First-principles data

formula & space group & case & experiment & theory & calculated smallest direct gap [eV] \\
\hline
Ba$_{2}$ZrTiO$_{6}$ & P4/mmm & under uniaxial strain of +2% in the [110] direction & - & HSEsol & 3.158 \\
wurtzite AlAs & P6$_{3}$mc & uniaxial [1$\bar{1}$00] strain of +1.5%, laterally clamped & unstrained AlAs (F-43m): smallest direct gap 3.0 eV (300 K) & HSE06 & 2.394 \\
MgSnN$_{2}$ & P3m1 & - & MgSnN2 (alloy, Fm-3m): band gap 2.3 eV & HSE06 & 0.728 \\
CaMg$_{2}$Bi$_{2}$ & P$\bar{3}$m1 & lattice fixed to that of CaMg$_{2}$Sb$_{2}$ & - & WC & 0.701 \\
smithsonite (ZnCO$_{3}$) & - & - & - & GW (G₀W₀@PBE) & 7.213 \\
CdI2-type HfSe$_{2}$ & - & - & smallest direct gap 2.02 eV (1T, reflectivity) & PBE+D3(BJ) & 1.380 \\
Y$_{2}$InGa$_{3}$N$_{6}$ & P31m & -3% biaxial strain in (0001), no Poisson relaxation & - & HSE06@PBE & 2.777 \\
InGaSe2 & R3m & -0.8% biaxial strain in the (0001) plane & - & PBE0@PBE & 1.508 \\